According to r2SCAN+D4+SOC, a neutral vacancy on the Ga sublattice (V_Ga) in Ag1 Al5 Ga2 (space group C2/m) (32 atoms/cell) has a DOS near E_F (about ±0.4 eV) of 0.344 states/eV per atom.

According to MS1, a (110)-oriented surface of Pt5 Ti1 V4 (space group P4/mmm) (7.6 Å slab) (remark: doubtful: it includes the strain energy of another functional's geometry) has a surface formation energy of 2.9 J/m².

At the r2SCAN meta-GGA level, a (110)-oriented surface of Cu1 Ni1 Pd1 (space group I4mm) (5.6 Å slab) shows a net magnetization of 0.4 μB per atom.

According to DFT (PBEsol), Co2 Ge1 Mn1 (space group P4/mmm) has a ΔH_f of -0.2 eV per atom. In the lab, Co2 Ge1 Mn1 (Fm-3m) shows a formation enthalpy of -0.3275 eV/atom (powder, 298 K, high-temperature direct synthesis calorimetry).

At the HSE06 hybrid DFT level, a neutral In-on-P antisite (next to 1 Ga and 3 In) in In2Ga2P3Sb (space group P1) (32-atom cell) (remark: doubtful) shows a computed width of the largest electronic gap close to E_F of 0.233 eV.

At the HSE06 hybrid DFT level, Mo6 Nb5 Ti1 (space group Immm) shows a computed band gap of 0.0 eV.

At the HISS level, the (010) surface of Hf2TaMoSi2 (space group Pmc21) (16.5 Å film) shows a work function of 4.0 eV.

According to PET-MAD-S 1.6 (machine-learned potential), a neutral vacancy on the Si sublattice (V_Si) (site 3 of 3) in Ge8 Si3 Sn1 (space group Pm) (relative to the pure elements, supercell of 24 atoms) has an E_f of 2.6 eV.

At the DFT-LDA level, a neutral vacancy on the Sb sublattice (V_Sb) (site 1 of 5) in As1 In6 Sb5 (space group P4mm) (24 atoms/cell) shows a DOS near E_F (about ±0.4 eV) of 0.447 states/eV per atom.

At the r2SCAN meta-GGA level, Ba1 In1 Pt2 Sn1 (space group P21/m) shows a ΔH_f of -0.8 eV per atom.

According to DFT (PBEsol), Ag1 Cd1 In1 S3 (space group Cm) has a compression modulus of 62 GPa.

At the DFT (PBEsol) level, a (110)-oriented surface of Ca1 P1 Pt1 (space group Pmc21) (11.5 Å slab) shows a surface formation energy of 1.4 J/m².

At the BLYP level, Co1 Ga1 Rh2 V12 (space group Fm-3) (remark: doubtful: it includes the strain energy of another functional's geometry) shows a V6GaRh–V6CoRh mixing energy (Pm-3 endmembers as reference) of 5.098 meV/atom.

At the r2SCAN meta-GGA level, ScTe (space group P63/mmc) shows a unit-cell edge length a of 4.136 Å and a cell length c of 13.77 Å. In the lab, it shows a = 4.097, c = 13.602 Å (293 K, diffraction).

According to DFT (PBEsol), a (101)-oriented surface of Fe2 P2 Sr1 (space group I4/mmm) (3.6 Å slab) has a DOS near E_F (about ±0.2 eV) of 0.845 states/eV per atom, a spin polarization near the Fermi level of -68.39 % and a max. atomic spin moment m_s of 1.763 μ_B.

According to MACE-MPA-0 (machine-learned potential), a W substitutional on Sc (W_Sc) in Heusler ScCu2Ga (on 1 of 8 sublattice sites) has a substitution energy E_sub of 2.8 eV.

According to r2SCAN meta-GGA, a neutral vacancy on the Ga sublattice (V_Ga) in Ga1 Hf1 Mg1 Rh1 (space group F-43m) (32 atoms/cell) has an average outward displacement of the defect's nearest neighbors of -0.098 Å and a largest displacement of a host atom of 0.200 Å.

According to HISS, a (11-20)-oriented surface of C2 Hf1 In2 V3 (space group P3m1) (7.6 Å slab) has a work function of 3.4 eV.

According to TM, a Cr substitutional on Si (Cr_Si) (site 1 of 2) in keatite (silicon(IV) oxide) (on 1 of 12 sublattice sites) has a total magnetic moment per cell of 2.006 μ_B and a max. atomic spin moment m_s of 1.696 μ_B.

According to HSE06 hybrid DFT, the (11-20) surface of La4Zn3Ga (space group R-3m) (13.1 Å film) (remark: doubtful: the cell's symmetry or starting geometry may have kept it from a lower structure) has a work function of 3.1 eV.

According to PET-MAD-S 1.6 (machine-learned potential), Sn substituting for Pt in A15 Mo3Pt (space group Pm-3n) (1 in 8) has a substitution energy E_sub of 0.4 eV.

According to DFT (PBEsol), a Zn substitutional on Cd (Zn_Cd) in Ba1 Cd1 S2 (space group Pnma) (on 1 of 8 sublattice sites) has a computed width of the largest electronic gap close to E_F of 1.711 eV and a computed energy gap between occupied and unoccupied states of 1.711 eV.

According to DFT-LDA, a (001)-oriented surface of Ni1 Rh4 (space group Immm) (19.7 Å slab) has a work function of 5.1 eV.

According to HISS, a (11-20)-oriented surface of Ag1 La1 Se1 Te1 (space group R-3m) (7.1 Å slab) (remark: doubtful: it includes the strain energy of another functional's geometry) has a surface formation energy of 0.5 J/m².